Calculated properties

Zr6Sn2O in No. 225
functional: DFT-PBEsol
DOS near EF (about ±0.2 eV): 1.103 states/eV per atom

Ti2InC MAX phase, -0.75% [0001] uniaxial strain
functional: DFT-PBEsol
DOS near EF (about ±0.2 eV): 0.305 states/eV per atom
E_strain: 0.656 meV atom⁻¹
stress along the uniaxial loading direction (positive for tension): -1.871 GPa

Li2S in Pnma
functional: r²SCAN+D3(BJ)-ATM
V/N: 14 Å³/atom
experiment: Li2S (Fm-3m): volume 15.62 Å³/atom (diffraction)

Ag2CuAl4 in No. 123
functional: WC
DOS near EF (about ±0.2 eV): 0.290 states/eV per atom

AuInS2 in No. 115
functional: SOGGA
V/N: 23 Å³/atom

TaV5C3 in No. 146
functional: DFT-PBEsol
room-temperature resistivity: 30 micro-ohm cm

ZnGa2GeN4 in No. 6
functional: DFT-PBEsol
remark: without LO-TO splitting
maximum zone-center phonon frequency (no LO-TO splitting): 762 cm^-1

B27 iron monoboride
functional: hybrid DFT (HSE06)
DOS near EF (about ±0.2 eV): 0.194 states/eV per atom
spin polarisation of the electronic states near the Fermi level: -32.00 %
maximum site-projected spin moment: 3.063 Bohr magnetons
experiment: ordered moment 1.1 μB (for Fe, 4 K, magnetisation)

Bi3SbSeTe5 in No. 8
functional: r²SCAN+D4
me*: 0.12 m_e

PdNO2F6 in No. 65, under 1.5 GPa
functional: r²SCAN+D3(BJ)
V/N: 12 Å³/atom

Ga5N4Sb in Cm
functional: r²SCAN+D4+SOC
remark: doubtful
DOS near EF (about ±0.2 eV): 0.093 states/eV per atom

SrIrCd2 in Cm
functional: BEEF-vdW
calculated VBM–CBM gap: 0.0 eV

Cd3Hg3Se2TeS3 in No. 8
functional: rev-vdW-DF2
remark: doubtful: it includes the strain energy of another functional's geometry
enthalpy of formation: -0.4 eV atom⁻¹

Nb3Ge2Sn in No. 156
functional: DFT (r2SCAN)
ρ_calc: 6.910 g cm⁻³
nearest-neighbor distance averaged over all atoms: 2.679 Å
a-axis lattice constant: 4.193 Å
length of lattice vector c: 17.13 Å
average of the 4 shortest interatomic distances from the Nb site: 2.686 Å

Pt7Cu in No. 225
functional: HSE12+SOC
remark: doubtful
DOS near EF (about ±0.2 eV): 0.711 states/eV per atom

InGa3Sb3As in No. 25, -0.75% [100] uniaxial strain
functional: MACE-MPA-0 (machine-learned potential)
V/N: 30 Å³/atom

Pb2IrBiO6 in No. 148
functional: DFT (r2SCAN)
enthalpy of formation: -1.1 eV atom⁻¹

Cd2GaBiO6 in No. 146, cell parameters taken from Cd2AlBiO6
functional: hybrid DFT (HSE06)
minimum optical phonon frequency ω_min at the Γ point (imaginary modes negative): 94.40 cm^-1

Cd4ZnTe5 in R3m
functional: rVV10
me*: 0.04 m_e

WAlO4 in No. 12, sheared by +4.5% between the [100] and [010] axes
functional: DFT (r2SCAN)
remark: without LO-TO splitting
maximum zone-center phonon frequency (no LO-TO splitting): 897 cm^-1

InGe2Te3 in P-3m1
functional: hybrid DFT (HSE06)
remark: doubtful: it includes the strain energy of another functional's geometry
enthalpy of formation: -0.1 eV atom⁻¹

AgCuPS4 in No. 82
functional: r²SCAN+rVV10
enthalpy of formation: -0.3 eV atom⁻¹

TiPd7 in No. 139, (100) plane strained biaxially by +2.4%
functional: GFN1-xTB (tight binding)
V/N: 16 Å³/atom

TiNbRu6 in No. 123
functional: DFT-PBEsol
remark: without LO-TO splitting
maximum zone-center phonon frequency (no LO-TO splitting): 233 cm^-1